{"compound": "RuNi2Ag", "space_group": "R-3m", "method": "DFT (r2SCAN)", "V/N [Å^3/atom]": 13.0}
{"compound": "CaCu2InS4", "space_group": "I-42m", "method": "hybrid DFT (HSE06)", "V/N [Å^3/atom]": 20.0}
{"compound": "Y4Hf3ZrAs4", "space_group": "C2/m", "method": "DFT (PBEsol)", "V/N [Å^3/atom]": 21.2}
{"compound": "BaCu2HfS4", "space_group": "I222", "method": "DFT (r2SCAN)", "V/N [Å^3/atom]": 24.1}
{"compound": "ordered Ta0.5Nb0.5Ru", "space_group": "P4/mmm", "method": "DFT (LDA)", "V/N [Å^3/atom]": 15.2}
{"compound": "LaIrSiO", "space_group": "P4/nmm", "method": "DFT (PBEsol)", "V/N [Å^3/atom]": 16.2}
{"compound": "Br6CdCs2Sn", "space_group": "Fm-3m", "method": "PET-OMat-S (machine-learned potential)", "V/N [Å^3/atom]": 38.3}
{"compound": "Ga2Se2Te", "space_group": "I41md", "system": "-1% uniaxial strain along [001]", "expt.": "unstrained Ga2Se2Te (I41md): volume = 28.26 Å³/atom (diffraction)", "method": "B3PW91", "V/N [Å^3/atom]": 29.6}
{"compound": "Pb5Rh4Sn3", "space_group": "P-43m", "method": "AM05", "V/N [Å^3/atom]": 22.6}
{"compound": "N3TaTiV", "space_group": "P3", "method": "DFT (PBEsol)", "V/N [Å^3/atom]": 10.1}
{"compound": "Lu3O12Sc3Ta", "space_group": "R3", "method": "MACE-MPA-0 (machine-learned potential)", "V/N [Å^3/atom]": 12.3}
{"compound": "ordered Mg0.75Zn0.25O", "space_group": "P3m1", "system": "+1% uniaxial strain along [0001]", "method": "DFT (r2SCAN)", "V/N [Å^3/atom]": 11.9}
{"compound": "InSe (indium monoselenide)", "space_group": "C2/m", "method": "HSE06+D3", "V/N [Å^3/atom]": 28.2}
{"compound": "BaGa", "space_group": "R-3m", "system": "+3% uniaxial strain along [11-20]", "method": "hybrid DFT (HSE06)", "V/N [Å^3/atom]": 40.8}
{"compound": "C2GaInMn6", "space_group": "Fm-3m", "system": "+1% uniaxial strain along [001]", "method": "PET-OMat-S (machine-learned potential)", "V/N [Å^3/atom]": 11.6}
{"compound": "Cd2Pt3Si", "space_group": "R-3m", "method": "DFT (PBEsol)", "V/N [Å^3/atom]": 16.4}
{"compound": "hexagonal palladium silicide", "expt.": "volume = 13.94 Å³/atom (diffraction)", "method": "DFT (r2SCAN)", "V/N [Å^3/atom]": 14.2}
{"compound": "HfSSe3Sn", "space_group": "P3m1", "system": "at 1.5 GPa", "method": "rVV10", "V/N [Å^3/atom]": 24.8}
{"compound": "NbP2Sb2Ti3", "space_group": "P3m1", "system": "-1.5% uniaxial strain along [0001]", "method": "DFT (r2SCAN)", "V/N [Å^3/atom]": 18.1}
{"compound": "H2NNa", "space_group": "P-421m", "expt.": "H2NNa (Fddd): volume = 11.79 Å³/atom (diffraction)", "method": "PBEsol+D3(BJ)", "V/N [Å^3/atom]": 8.7}
{"compound": "CsAcSeTe", "space_group": "R3m", "method": "DFT (r2SCAN)", "V/N [Å^3/atom]": 42.7}
{"compound": "GeMg2Se4", "space_group": "Fd-3m", "system": "at 1.5 GPa", "method": "DFT (PBEsol)", "V/N [Å^3/atom]": 22.3}
{"compound": "NNbO", "space_group": "I41md", "expt.": "NNbO (P21/c): volume = 10.65 Å³/atom (diffraction)", "method": "optB88-vdW", "V/N [Å^3/atom]": 13.4}
{"compound": "AlCoIrZr", "space_group": "F-43m", "method": "hybrid DFT (HSE06)", "V/N [Å^3/atom]": 15.2}
{"compound": "NaCl-type mercuric selenide", "expt.": "HgSe (F-43m): volume = 28.15 Å³/atom (diffraction)", "method": "r²SCAN+SOC", "V/N [Å^3/atom]": 23.4}
{"compound": "Cu2Rb2SeTe", "space_group": "P-6m2", "method": "PET-MAD-S 1.6 (machine-learned potential)", "V/N [Å^3/atom]": 28.6}
{"compound": "GeTe4Zn2", "space_group": "I-42m", "system": "+1.5% uniaxial strain along [100]", "method": "WC", "V/N [Å^3/atom]": 29.7}
{"compound": "monoclinic WO3", "space_group": "P21/c", "system": "+1% uniaxial strain along [010]", "expt.": "unstrained WO3 (P21/c): volume = 13.22 Å³/atom (diffraction)", "method": "DFT (PBEsol)", "V/N [Å^3/atom]": 13.7}
{"compound": "Bi4La4Ni3Pt", "space_group": "P-43m", "method": "MACE-MPA-0 (machine-learned potential)", "V/N [Å^3/atom]": 26.0}
{"compound": "Fe5W3", "space_group": "P4/mmm", "system": "at 3 GPa", "method": "DFT (PBEsol)", "V/N [Å^3/atom]": 12.5}
{"compound": "As4B2Ga3Sb", "space_group": "Imm2", "method": "PET-OMat-S (machine-learned potential)", "V/N [Å^3/atom]": 20.5}
{"compound": "CrVO4-type GaPO4", "space_group": "Cmcm", "expt.": "GaPO4 (P3121): volume = 12.60 Å³/atom (173 K, diffraction)", "method": "DFT (r2SCAN)", "V/N [Å^3/atom]": 10.3}